First-principles data

| Crystal | Space group | System | Functional | Volume per atom [Å^3/atom] | experiment |
|---|---|---|---|---|---|
| NbGeSi2O8 | Pm, No. 6 | - | DFT (PBEsol) | 9.1 | - |
| CoPt2Ni | P4/mmm, No. 123 | - | OFR2 | 13.0 | - |
| cubic strontium stannate | Pm-3m, No. 221 | +1.5% biaxial strain parallel to (111) | DFT (PBEsol) | 13.6 | unstrained SrSnO3 (Pnma): volume 13.07 Å³/atom (diffraction) |
| TiNi2Pt | P4/mmm, No. 123 | -3% biaxial strain parallel to (001) | PET-MAD-S 1.6 (machine-learned potential) | 12.3 | - |
| Ga2NP | Cm, No. 8 | - | DFT (r2SCAN) | 15.4 | - |
| Ni2CuSn4 | R-3m, No. 166 | -1% biaxial strain parallel to (0001) | DFT (PBEsol) | 18.2 | - |
| C28H24N2O4S4 | P-1, No. 2 | pressurized to 1.5 GPa | r2SCAN+D3(BJ) | 9.2 | C28H24N2O4S4 (P-1) at ambient pressure: volume 10.78 Å³/atom (296 K, diffraction) |
| Cu2CoAl4 | P4/mmm, No. 123 | - | HISS | 13.5 | - |